* tetragonal lanthanum palladium tin silicide LaPdSn2Si (I4mm): DFT (r2SCAN) calculated band gap 0.0 eV
* triclinic In2Mg2Ag2TeSe5 (P1): HISS+SOC calculated band gap 1.6 eV
* tetragonal intermetallic W3Al2 (P4/mbm): HISS+SOC calculated band gap 0.0 eV
* monoclinic MgOF (C2/m): hybrid DFT (HSE06) calculated band gap 5.9 eV
* trigonal lanthanum yttrium oxide (P-3m1), +2% uniaxial strain along [0001]: hybrid DFT (HSE06) calculated band gap 5.5 eV
* rhombohedral intermetallic Ag5Sn (R32): hybrid DFT (HSE06) calculated band gap 0.0 eV
* AlPOTe2Se (P1): DFT (r2SCAN) calculated band gap 1.1 eV
* cubic intermetallic TiCr2 (Fd-3m), +0.5% uniaxial strain along [111]: hybrid DFT (HSE06) calculated band gap 0.0 eV
* tetragonal antimony (I4/mmm): LDA (VWN) calculated band gap 0.0 eV [measured: Sb (amorphous): band gap 0.1 eV]
* orthorhombic stannous oxide (Pmn2_1), +1.5% shear strain between [100] and [010]: r2SCAN+rVV10 calculated band gap 1.7 eV [measured: unstrained SnO (P4/nmm): band gap 0.7 eV]
* orthorhombic BeCdSSe (Pmn2_1), +1.6% biaxial strain in the (001) plane: DD-r2SCANH calculated band gap 3.5 eV
* orthorhombic intermetallic Zr4Ta4Al3Ga (Amm2): HSE12+SOC calculated band gap 0.0 eV
* rock-salt zirconium mononitride: hybrid DFT (HSE06) calculated band gap 0.0 eV [measured: band gap 0 eV (NaCl type, a metal, no gap)]
* CsRbAu2O4 (Amm2): hybrid DFT (HSE06) calculated band gap 3.3 eV
* orthorhombic Cd3Zn2SSe4 (Imm2): DSH calculated band gap 2.4 eV
* delta-GaSe (P63mc), +2% uniaxial strain along [11-20]: TASK calculated band gap 2.0 eV [measured: GaSe (P63mc): band gap 2.3 eV (film, 3 layers, 77 K, scanning tunnelling spectroscopy)]
* rhombohedral ordered In0.5Al0.5N (R-3m), at 7.5 GPa: DFT (r2SCAN) calculated band gap 2.8 eV [measured: In0.5Al0.5N (alloy, wurtzite, P63mc): optical gap 2.56 eV (film, sputtered on sapphire, degenerate n-type 10^20-10^21 cm-3, Burstein-Moss shifted)]
* orthorhombic magnesium selenide (Pmmn): WC calculated band gap 2.4 eV [measured: MgSe (zinc blende, F-43m): band gap 4.05 eV (300 K)]
* Pb5Ge2Si3 (R3m): DFT (LDA) calculated band gap 0.0 eV
* SrInGaSnO6 (R3): hybrid DFT (HSE06) calculated band gap 3.3 eV
* hexagonal magnesium tantalum carbide MgTa2C (P6_3/mmc): sX-LDA calculated band gap 0.0 eV
* chalcopyrite silver aluminum diselenide, -1% uniaxial strain along [100]: DD-RSH-CAM calculated band gap 2.8 eV [measured: unstrained AgAlSe2 (I-42d): band gap 2.7 eV (powder, diffuse reflectance)]
* CsLiGa2S4 (I-4): PBE0 calculated band gap 3.9 eV
* beta-strontium cyanamide, +1.8% shear strain between [11-20] and [0001]: hybrid DFT (HSE06) calculated band gap 4.4 eV